HfZr2Pd (P4/mmm) by DFT (LDA) → atomic volume 19.2 Å^3/atom
beta-BaHfP2O8, -0.75% biaxial strain parallel to (0001) by DFT-PBEsol (remark: without LO-TO splitting) → highest Γ-point phonon frequency 1194 cm⁻¹
orthorhombic Ga4N3As (Pmm2) by GFN1-xTB (tight binding) → atomic volume 15.2 Å^3/atom
monoclinic GaAl2BSb4 (Pm) by DFT-HSE06 → calculated E_g (direct) 0.939 eV, hole conductivity effective mass (directional harmonic mean) 0.158 m₀, modulus of rigidity (Hill average) 40.55 GPa, E_Hill 100.2 GPa, Poisson's ratio (Voigt–Reuss–Hill average) 0.236, theoretical Vickers hardness (H_v, empirical model) 6.122 GPa
monoclinic LaNbS4 (C2/c) by DFT-PBEsol → atomic volume 22.6 Å^3/atom
monoclinic YCuZn (C2/m) by DFT-PBEsol → polycrystalline longitudinal sound velocity 4.259 km s⁻¹, transverse acoustic velocity v_T in polycrystalline form 1.983 km s⁻¹, θ_D from the mean sound velocity 253.7 K
orthorhombic Mg4Sc4CoNi (Cmmm) by DFT (LDA) → D(E) averaged from about 0.4 eV below to about 0.4 eV above E_F 0.702 states/eV per atom, spin polarisation of the electronic states near the Fermi level -2.34 %, maximum local spin moment 0.356 Bohr magnetons
Rb4CdP2 (R-3m) by optB88-vdW → softest optical mode frequency at q = 0 (negative if unstable) 37.83 cm⁻¹
monoclinic Pd3Ag2AuO6 (P2/m) by SevenNet-0 (machine-learned potential) → ΔH_f -0.29 eV atom⁻¹
orthorhombic V2FeNi9 (Immm) by DFT-PBEsol → ΔH_f -0.19 eV atom⁻¹
antiperovskite La3AlC by MS2 → ΔH_f -0.21 eV atom⁻¹
monoclinic Sr2CuSn3 (Cm) by DFT-PBEsol → D(E) averaged from about 0.2 eV below to about 0.2 eV above E_F 0.475 states/eV per atom, modulus of rigidity (Hill average) 19.78 GPa, E_Hill 51.69 GPa, intraband plasma frequency ω_p (isotropic average) 2.954 eV, directionally averaged resistivity–mean free path product 25.43 10⁻¹⁶ Ω m², Poisson's ratio (Voigt–Reuss–Hill average) 0.307
trigonal KSnSb (P3m1) by DFT-PBEsol → atomic volume 35.7 Å^3/atom; vs experiment: KSnSb (P63mc): volume = 35.89 Å³/atom (diffraction)
trigonal CoNiCu (P3m1) by DFT-PBEsol (remark: without LO-TO splitting) → highest Γ-point phonon frequency 281 cm⁻¹
tetragonal ordered In0.5Al0.5N (I-42d) by DFT-r2SCAN → atomic volume 12.7 Å^3/atom
tetragonal Mg2SnSiAs4 (I-4) by LAK → calculated E_g (direct) 1.718 eV